Computed values

crystal, symmetry, case, theory, volume [Å³/atom], expt.
ordered PbCd2Se1.5Te1.5, "Cm, No. 8", 1.5 GPa, SevenNet-l3i5 (machine-learned potential), 32.5, -
B1 CdS, -, 7.5 GPa, r²SCANh, 18.8, CdS (F-43m) at ambient pressure: volume 24.81 Å³/atom (diffraction)